Simulation summary

AlB₂N₂P (space group I4̄m2) / MACE-MPA-0 (machine-learned potential) / average volume per atom 9.3 Å³/atom
CsI (space group Fm-3m) / PBEsol / average volume per atom 55.9 Å³/atom; vs experimental value: CsI (Pm-3m): volume 47.62 Å³/atom (diffraction)
MgCdSe₂ (space group P3m1) / PBE / average volume per atom 28.3 Å³/atom
anti-CdI2-type tantalum hemicarbide / PET-OMAD-S (machine-learned potential) / average volume per atom 13.6 Å³/atom; vs experimental value: volume 13.77 Å³/atom (293 K, diffraction)
zinc-blende ZnO, -0.75% biaxial strain in the (001) plane / RPBE / average volume per atom 12.7 Å³/atom; vs experimental value: unstrained ZnO (P63mc): volume 11.90 Å³/atom (298 K, diffraction)
Cd₂STe (space group P4̄m2) / r²SCAN+rVV10 / average volume per atom 29.6 Å³/atom
Ta₃Sb (space group Pm3̄n) / SevenNet-0 (machine-learned potential) / average volume per atom 18.6 Å³/atom; vs experimental value: volume 18.24 Å³/atom (diffraction)
carbon (space group Fd3̄m), +0.8% biaxial strain in the (001) plane / PET-OMat-S (machine-learned potential) / average volume per atom 5.8 Å³/atom; vs experimental value: unstrained C (Fd-3m): volume 5.67 Å³/atom (323 K, diffraction)
half-Heusler VFeSb, at 6 GPa / PBEsol / average volume per atom 15.1 Å³/atom
RuRh (space group P-3m1) / PBEsol / average volume per atom 13.4 Å³/atom
B₂AsSb (space group P4̄m2), +2.4% biaxial strain in the (001) plane / PBEsol / average volume per atom 16.2 Å³/atom
RhCuAl₂ (space group P4/mmm) / PBEsol / average volume per atom 13.0 Å³/atom